DFT results

| crystal | symmetry | system | theory | result | lab value |
|---|---|---|---|---|---|
| IrO2 | - | sheet | rev-vdW-DF2 | DOS within ~0.2 eV of E_F 0.874 states/eV per atom | - |
| 2H-CuGaO2 | P63/mmc | - | optB88-vdW | calculated electronic band gap 1.08 eV | CuGaO2 (Pna21): band gap 1.47 eV (powder, diffuse reflectance absorption edge) |